Computed values

formula  space group  functional  bulk modulus B [GPa]  expt.
UB2O6  C2/c  r2SCAN+rVV10  54  -
TbNi2B2C  I4/mmm  r2SCAN meta-GGA  196  -
scandium hafnium zirconium nitride (Sc3Hf2ZrN6)  C2/m  r2SCAN meta-GGA  241  -
hafnium nickel antimonide (Hf3Ni4Sb4)  I-42m  r2SCAN meta-GGA  122  -
Sc-Pd-Au compound Sc3Pd2Au3  P-62m  r2SCAN meta-GGA  119  -
barium tin vanadium fluoride (BaSn2VF8)  P-1  r2SCAN+U  34  -
Ti3SiC  Cmcm  r2SCAN meta-GGA  174  -
Sr5SbP2  I4/mcm  r2SCAN+rVV10  38  -
copper magnesium chromium oxide (Cu3MgCr4O12)  Im-3  r2SCAN+U  227  -
Fe-Co-Ni compound Fe2CoNi8  C2/m  r2SCAN meta-GGA  212  -
hafnium iridium boride (Hf2IrB2)  P4/mbm  r2SCAN meta-GGA  245  -
C14H18O2  P-1  r2SCAN+rVV10  12  -
Sr-Ca-Mg compound Sr5CaMg6  Immm  r2SCAN meta-GGA  21  -
Y-Mg-Ir-Zn compound Y3Mg2Ir3Zn  Amm2  r2SCAN meta-GGA  106  -
Sr-Pd-In compound Sr2Pd2In  C2/c  r2SCAN meta-GGA  55  -
silver aluminum telluride  Pmn21  r2SCAN+rVV10  45  -
Th-Pd-In compound ThPdIn  P-62m  r2SCAN meta-GGA  107  -
ordered Hf0.5Ti0.5Al  P4/mmm  r2SCAN meta-GGA  114  -
Ba(AsF6)F  P-1  r2SCAN meta-GGA  31  -
yttrium rhodium boride (Y2Rh6B)  Fm-3m  r2SCAN meta-GGA  189  -
Y-Sc-Rh compound YScRh2  Fm-3m  r2SCAN meta-GGA  131  -
Tl3Sr2US6  C2/m  r2SCAN+rVV10  41  -
praseodymium cobalt carbide (PrCoC2)  Cc  r2SCAN meta-GGA  165  -
scandium palladium telluride (ScPd7Te2)  I4/mmm  r2SCAN meta-GGA  129  -
molybdenum ditelluride  P-6m2  r2SCAN+rVV10  38  MoTe2 (P63/mmc): bulk modulus 39.4 GPa (by x-ray diffraction under pressure, on a powder)
La2RuZn2  C2/m  r2SCAN meta-GGA  56  -
La-Pd-Ag-Zn compound La2Pd3AgZn4  P-4m2  r2SCAN meta-GGA  92  -
magnesium zinc oxide (Mg2ZnO3)  Cmc21  r2SCAN meta-GGA  132  -
Ba-Ir-In compound BaIr2In9  P6/mmm  r2SCAN meta-GGA  69  -
Ta3B2  P4/mbm  r2SCAN meta-GGA  272  -
Ti3SiN4  Pm-3m  r2SCAN meta-GGA  248  -
V-Al compound V11Al  Immm  r2SCAN meta-GGA  142  -